DFT results

When BaTiO3 (P4mm) is measured, the band gap is 3.3 eV (tetragonal). Within hybrid DFT (HSE06), tetragonal BaTiO3 [P4mm] is found to have a computed band gap of 3.29 eV.
Sr2TiTaO6 [P4/mmm] was studied in DFT-LDA, where its crystallographic density Dx equals 6.866 g/cc, its mean nearest-neighbour distance equals 2.122 Å, its cell length a equals 5.545 Å, its lattice parameter c equals 3.933 Å and its average distance from the Ta site to its 6 nearest neighbors equals 1.966 Å.
Within MACE-MPA-0 (machine-learned potential), CdHg4S5 [I-4m2] (remark: without LO-TO splitting) is found to have a maximum zone-center phonon frequency (no LO-TO splitting) of 251 cm-1.
As measured, Ba2FeWO6 (I4/m) has an ordered moment of 3.49 μB (for Fe, 10 K, neutron powder diffraction). Within DFT (PBEsol), Ba2FeWO6 [Fm-3m] is found to have an elastic modulus C44 of 87.70 GPa, a maximum atom-resolved spin moment of 3.651 μB, a Voigt-Reuss-Hill Poisson ratio ν_VRH of 0.290, a speed of sound (longitudinal, polycrystalline) of 5.690 km s⁻¹, a transverse sound velocity vt of the polycrystalline aggregate of 3.092 km s⁻¹ and a Debye characteristic temperature from elastic data of 436.4 K.
matlockite-type bismuth oxychloride (-1% [001] uniaxial strain) was studied in PBE+D3(BJ), where its mean transverse normal strain equals 0.194 %.
ordered W0.25Mo0.75Te2 [P-6m2] was studied in HSE06@PBE, where its computed minimum vertical band gap equals 1.473 eV.
GaAl2BN4 [P3m1] (P = 12 GPa) was studied in DFT (PBEsol), where its dilatation ΔV/V equals -4.868 %.
As measured, TiO2 (P42/mnm) has a Debye temperature of 781 K (from elastic constants, from Voigt-Reuss-Hill speeds of measured elastic constants). Within rigid-ion Morse (force field), anatase titanium dioxide [I41/amd] is found to have a Debye characteristic temperature from elastic data of 673.0 K.
Within DFT (PBE), LuO2 [P4/nmm] (remark: doubtful: it includes the strain energy of another functional's geometry) is found to have a ΔHf of -2.63 eV atom⁻¹.
MnHfO2Br2 [Pmm2] was studied in rev-vdW-DF2, where its maximum atom-resolved spin moment equals 4.350 μB.
NbWV2O8 [P2/m] was studied in DFT (PBE), where its total magnetic moment per atom equals 0.34 Bohr magnetons per atom.
Within hybrid DFT (HSE06), ordered Ge0.5Sn0.5O2 [Cmmm] is found to have a computed minimum vertical band gap of 2.780 eV.
ZrP2S6 [Fdd2] was studied in hybrid DFT (HSE06), where its computed band gap equals 3.05 eV.
ordered W0.5Mo0.5Te2 [P-6m2] (-2.25% (0001) biaxial strain) was studied in GLLB-SC, where its average electron effective mass equals 0.41 m0.
Within DFT-LDA, Zr3CN2 [C2/m] (C2/m order with 56% unlike pairs) is found to have a N(E) within ~0.4 eV of EF of 0.281 states/eV per atom.
α-Sr2VO4 [I4/mmm] was studied in DFT-LDA, where its N(E) within ~0.2 eV of EF equals 0.337 states/eV per atom, its spin polarization around the Fermi energy equals 75.27 % and its maximum atom-resolved spin moment equals 0.552 μB.